First-principles data

Formula  Symmetry  System  experiment  Functional  Remark  DFT-LDA atomic volume [Å3/atom]  E<sub>f</sub> (LDA) [eV atom⁻¹]
DyPdTl  P-62m  compare: elements  volume = 21.39 Å³/atom (diffraction)  LDA  4f levels left out  20.66  -0.743
Pd7 Se2  P2<sub>1</sub>/c  compare: mixture  volume = 15.45 Å³/atom (diffraction)  LDA  -  14.90  -0.173
In32P31N  P-43m  compare: mixture  -  LDA  -  24.36  -0.200
C3 V2 Zr2  C2/m  compare: mixture  -  LDA  -  11.90  -0.771